{"formula": "In6As5N", "sg": "P31m", "xc": "r2SCAN", "volume [Å3/atom]": 25.8}
{"formula": "ordered Ta0.5Nb0.5Co2", "sg": "P-6m2", "case": "ε_biax = +1.2% in the (0001) plane", "xc": "PBEsol", "remark": "doubtful", "shortest Ta nearest-neighbour distance [Å]": 2.726}
{"formula": "ordered Hf0.5Ti0.5NbSi2", "sg": "Pm", "xc": "r2SCAN", "volume [Å3/atom]": 15.5}
{"formula": "ordered Sn0.5Ge0.25Si0.25O2", "sg": "Cmm2", "xc": "AM05", "volume [Å3/atom]": 10.6}
{"formula": "tin disulfide", "case": "2D slab, uniaxial strain of +1.6% parallel to the shortest primitive vector", "xc": "PBE", "mean nearest-neighbour (NN) spacing [Å]": 2.587, "thickness d from the bottommost to the topmost atom [Å]": 2.944, "shortest S nearest-neighbour distance [Å]": 2.587, "largest S–ligand distance in the first coordination shell [Å]": 2.613, "in-plane lateral strain [%]": -0.407}
{"formula": "MgCaZnO3", "sg": "P3m1", "xc": "MACE-MPA-0 (machine-learned potential)", "volume [Å3/atom]": 14.2}
{"formula": "ordered Cd2MnS1.5Se1.5", "sg": "P3m1", "xc": "PBE", "remark": "doubtful: it includes the strain energy of another functional's geometry", "ΔHf [eV atom⁻¹]": -0.66}
{"formula": "CsTaS3", "sg": "P63mc", "case": "ε_biax = +1% in the (0001) plane", "xc": "r2SCAN", "lattice strain perpendicular to the (0001) planes [%]": -0.090}
{"formula": "Na2PtH6", "sg": "Fm-3m", "xc": "vdW-DF", "bulk modulus K [GPa]": 24}
{"formula": "WRhCd2", "sg": "Fm-3m", "case": "constrained to the MnRhCd2 lattice", "xc": "PBE", "D(E) averaged from about 0.2 eV below to about 0.2 eV above EF [states/eV per atom]": 1.993, "⟨vF⟩ [10⁵ m/s]": 1.501, "elastic modulus C11 [GPa]": 136.6, "elastic modulus C12 [GPa]": 167.8, "elastic modulus C44 [GPa]": 83.42}
{"formula": "Zn2ZrTiO6", "sg": "R3", "xc": "SevenNet-l3i5 (machine-learned potential)", "elastic modulus C11 [GPa]": 257.4, "elastic modulus C12 [GPa]": 142.6, "elastic modulus C13 [GPa]": 80.25, "elastic modulus C33 [GPa]": 182.5, "elastic modulus C44 [GPa]": 13.81}
{"formula": "YLuGa2O6", "sg": "I-42m", "xc": "MACE-MPA-0+D3(BJ) (machine-learned potential)", "ΔHf [eV atom⁻¹]": -2.84}
{"formula": "cubic BaFeO3", "sg": "Pm-3m", "lab value": "saturation moment per atom 0.7 μB (cubic perovskite, powder, in a saturating field, magnetisation)", "xc": "PBE", "total magnetic moment per atom [Bohr magnetons per atom]": 0.70}
{"formula": "lead scandium niobate", "sg": "P4/mmm", "xc": "r2SCAN", "ΔHf [eV atom⁻¹]": -2.52}
{"formula": "V6PN2", "sg": "P312", "xc": "PW91", "volume [Å3/atom]": 11.9}
{"formula": "sulfur", "sg": "P3221", "case": "at p = 1.5 GPa", "xc": "revPBE+D3", "directionally averaged hole effective mass (harmonic mean) [mₑ]": 0.626}
{"formula": "ordered Ga0.2Al0.8As", "sg": "Imm2", "xc": "PET-MAD-S 1.6+D3(BJ) (machine-learned potential)", "elastic-constant Debye temperature TD [K]": 368.7}
{"formula": "GeHf3O8", "sg": "C2/m", "xc": "PBE", "mass per unit volume [g/cm^3]": 8.524, "mean nearest-neighbour (NN) spacing [Å]": 1.996, "lattice parameter along the a axis [Å]": 9.481, "length of lattice vector b [Å]": 6.326, "lattice constant c [Å]": 4.782, "cell angle beta (conventional cell) [°]": 90.22}
{"formula": "ordered Hf0.5Ti0.5MoO4", "sg": "P2/m", "xc": "r²SCAN+D3(BJ)", "calculated band gap [eV]": 0.00}
{"formula": "InAl2P3", "sg": "P3m1", "xc": "PBEsol", "Hill-averaged shear modulus GH [GPa]": 40.29, "E_VRH [GPa]": 103.4, "elastic modulus C11 [GPa]": 140.8, "elastic modulus C12 [GPa]": 52.81, "elastic modulus C13 [GPa]": 44.41}
{"formula": "ilmenite-type manganese metastannate", "sg": "R-3", "xc": "PBEsol", "remark": "doubtful: it includes the strain energy of another functional's geometry", "ΔHf [eV atom⁻¹]": -1.60}
{"formula": "TaMoSe4", "sg": "P-6m2", "case": "+1.2% biaxial strain in the (0001) plane", "xc": "rev-vdW-DF2", "D(E) averaged from about 0.2 eV below to about 0.2 eV above EF [states/eV per atom]": 0.442, "E_strain [meV per atom]": 3.700, "mean biaxial stress (tension positive) [GPa]": 2.383}
{"formula": "BaSnS2", "sg": "R-3m", "lab value": "BaSnS2 (P21/c): volume 28.57 Å³/atom (diffraction)", "xc": "PBEsol", "volume [Å3/atom]": 28.1}
{"formula": "CuFeS2O8", "sg": "C2/m", "xc": "PET-OMat-S (machine-learned potential)", "lowest optical phonon frequency at Γ (imaginary shown as negative) [cm^-1]": 71.47}